{"formula": "GeSi3O8", "sg": "Cmmm", "case": "N substituting for O (site 3 of 3), 12.5% N", "xc": "PBE", "length of lattice vector a [Å]": 6.091, "lattice parameter b [Å]": 6.139, "length of lattice vector c [Å]": 5.560, "doped-site bond distance d_avg, averaged over the 3 nearest neighbours [Å]": 1.848, "change in cell volume per atom [%]": 1.506}
{"formula": "C₂NNbW₂", "sg": "P3m1, trigonal", "case": "O_N, substituted fraction x = 1/4", "xc": "LDA", "substitutional energy [eV]": -1.00}
{"formula": "LiS₂Sc", "sg": "R-3m, rhombohedral", "case": "O_S, substituted fraction x = 1/26", "xc": "MACE-MPA-0 (machine-learned potential)", "substitutional energy [eV]": -2.20}
{"formula": "C₂Nb₄PS", "sg": "P-6m2, hexagonal", "case": "N_C, doped at 1 in 8, biaxially strained by +2.4% in the (0001) plane", "xc": "r2SCAN", "density of states within about 0.4 eV of the Fermi energy [states/eV per atom]": 0.385}
{"formula": "LiMgPtSn", "sg": "F-43m, cubic", "case": "(110) facet, 6.8 Å thick", "xc": "PBEsol", "surface formation energy [J m⁻²]": 1.00}
{"formula": "AgFeMo₂O₈", "sg": "P2, monoclinic", "xc": "r2SCAN", "remark": "not the ground state", "maximum spin magnetic moment on a single atom [Bohr magnetons]": 3.786}
{"formula": "CoCu", "sg": "P-6m2, hexagonal", "case": "(11-20) facet, 3.7 Å thick", "xc": "PBE", "WF [eV]": 4.47}
{"formula": "Cd₂Se₃TeZn₂", "sg": "Cm, monoclinic", "xc": "PBE+D3", "hole conductivity effective mass (directional harmonic mean) [m_0]": 0.193}
{"formula": "Al₅As₄GaP₂", "sg": "Cm, monoclinic", "xc": "PBE", "static dielectric constant κ": 11.8}
{"formula": "Zn5CdS6", "sg": "P31m", "xc": "PBEsol", "remark": "doubtful: it includes the strain energy of another functional's geometry", "E_form [eV atom⁻¹]": -0.78}
{"formula": "N₃TaW₂", "sg": "Pm, monoclinic", "xc": "rev-vdW-DF2", "volume [Å³ per atom]": 10.4}
{"formula": "SSeW", "sg": "R3m, rhombohedral", "case": "ultrathin sheet, 3-layer stack", "xc": "PBE+D3(BJ)", "average nearest-neighbor distance [Å]": 2.454, "height difference Δz between the highest and lowest atoms [Å]": 15.80, "mean interlayer d-spacing [Å]": 6.267}
{"formula": "C₂TaV", "sg": "R-3m, rhombohedral", "xc": "PBEsol", "volume [Å³ per atom]": 9.9}
{"formula": "AgC₂ZnZr", "sg": "I-4m2, tetragonal", "case": "(100) facet, 8.1 Å thick", "xc": "r²SCAN+D3(BJ)-ATM", "remark": "doubtful", "WF [eV]": 4.22}
{"formula": "InN₈Sc₅Y₂", "sg": "Cmmm, orthorhombic", "xc": "PBEsol", "modulus of rigidity (Hill average) [GPa]": 134.6, "modulus of elasticity (Hill average) [GPa]": 328.0, "ν_H": 0.219}
{"formula": "Hf₃N₅Zr₂", "sg": "R-3m, rhombohedral", "case": "neutral V_Hf (site 1 of 2), 40-site supercell, all Δμ = 0 relative to the elemental phases", "xc": "PBEsol", "E_form [eV]": 3.25}
{"formula": "Fe2P-type GePd₂", "xc": "PBE", "crystal density [g/cm³]": 10.25, "average nearest-neighbor distance [Å]": 2.561, "length of lattice vector a [Å]": 6.801, "length of lattice vector c [Å]": 3.464, "avg. distance from Ge to its 9 NNs [Å]": 2.624, "measured": "density = 10.69 g/cm³ (Fe2P type, X-ray density), a = 6.712, c = 3.408 Å (Fe2P type)"}
{"formula": "BrCs₂I₅Ti", "sg": "I4mm, tetragonal", "xc": "LDA", "volume [Å³ per atom]": 36.6}
{"formula": "CHfN₂Zr₂", "sg": "Immm, orthorhombic", "xc": "MACE-MPA-0 (machine-learned potential)", "volume [Å³ per atom]": 12.3}
{"formula": "CdSb-type zinc monoantimonide", "case": "(010) facet, 7.8 Å thick", "xc": "HSE06@PBE", "remark": "doubtful", "calculated E_gap [eV]": 0.61, "measured": "bulk ZnSb (orthorhombic Pbca): band gap = 0.53 eV"}
{"formula": "NaCl-type silver(I) iodide", "case": "(110) facet, 8.5 Å thick", "xc": "PBEsol", "surface formation energy [J m⁻²]": 0.27}
{"formula": "SrH2", "case": "(111) film, about 10 Å thick, with Br for the outermost H", "xc": "r2SCAN", "ionisation energy [eV]": 7.02}
{"formula": "Al3GaSbAs3", "sg": "R3m", "xc": "GFN1-xTB (tight binding)", "volume [Å³ per atom]": 23.1}
{"formula": "MoSTe", "sg": "Cm, monoclinic", "xc": "MACE-MPA-0+D3(BJ) (machine-learned potential)", "volume [Å³ per atom]": 21.6}